Simulation summary

| formula | symmetry | system | experiment | method | remark | result |
|---|---|---|---|---|---|---|
| MgCdZnSe<sub>3</sub> | P3m1 | - | - | GGA-PBEsol | - | computed widest gap near the Fermi level 0.982 eV; computed gap between filled and empty levels 0.982 eV |
| Sr<sub>3</sub>SiO<sub>5</sub> | P4/ncc | magnesium incorporated on the strontium sublattice (Mg<sub>Sr</sub>) (6-fold site), site fraction 1/12 | - | M08-SO | - | computed widest gap near the Fermi level 7.149 eV; computed gap between filled and empty levels 7.149 eV |
| diamond-cubic Ge | Fd-3m | Mo substituting for Ge, 1 in 54 | - | GW (G0W0 from r2SCAN) | doubtful: the step to a band edge, which was taken from another method's bands, may not hold here | computed widest gap near the Fermi level 0.588 eV; computed gap between filled and empty levels 0.588 eV |
| Ag<sub>2</sub>CdGeS<sub>4</sub> | Pmn2<sub>1</sub> | - | Ag2CdGeS4 (Pna21): band gap = 2.32 eV (UV/vis/NIR diffuse reflectance) | evGW0@r2SCAN | - | computed widest gap near the Fermi level 1.585 eV; computed gap between filled and empty levels 1.585 eV |
| CsAuF<sub>4</sub> | C2/m | - | - | HSE06 hybrid DFT | - | computed widest gap near the Fermi level 4.499 eV; computed gap between filled and empty levels 4.499 eV |
| scheelite ZrGeO<sub>4</sub> | - | silver incorporated on the germanium sublattice (Ag<sub>Ge</sub>), site fraction 1/4 | - | MS2 | - | computed widest gap near the Fermi level 2.585 eV; computed gap between filled and empty levels 0.792 eV |
| Li<sub>4</sub>NbFe<sub>3</sub>O<sub>12</sub> | P2 | neutral lithium-site vacancy (V<sub>Li</sub>) (site 4 of 4), 40-atom host supercell | - | HSE12 | not the ground state | computed widest gap near the Fermi level 1.117 eV; computed gap between filled and empty levels 1.117 eV; net spin moment of the cell 19 μB; largest spin moment on one atom 2.901 μB |
| In<sub>6</sub>GaP<sub>3</sub>As<sub>4</sub> | R3m | - | - | HSE06 hybrid DFT | - | computed widest gap near the Fermi level 0.717 eV; computed gap between filled and empty levels 0.717 eV |
| Li6NCl3 | P-3m1 | neutral Cl-on-N antisite, 40-atom cell | - | WC | doubtful: the moment doesn't fit the electron count, so bands are partly filled on this k-mesh | computed widest gap near the Fermi level 2.237 eV; computed gap between filled and empty levels 0.000 eV |
| thortveitite-type In<sub>2</sub>Si<sub>2</sub>O<sub>7</sub> | - | - | - | HSE06 hybrid DFT | - | computed widest gap near the Fermi level 4.716 eV; computed gap between filled and empty levels 4.716 eV |
| GaAl<sub>3</sub>As<sub>4</sub> | P3m1 | neutral gallium on the arsenic site (Ga<sub>As</sub>) (site 4 of 4), 32-atom host supercell | undoped Ga0.25Al0.75As (alloy, F-43m): band gap = 2.0 eV (300 K, indirect, Schottky barrier photoresponse) | HSE06 hybrid DFT | doubtful | computed widest gap near the Fermi level 0.604 eV; net spin moment of the cell 0.500 μB; largest spin moment on one atom 0.110 μB |
| LiAlSi<sub>2</sub>O<sub>6</sub> | C222 | germanium incorporated on the aluminum sublattice (Ge<sub>Al</sub>), site fraction 1/4 | - | WC | - | computed widest gap near the Fermi level 3.223 eV; computed gap between filled and empty levels 0.224 eV |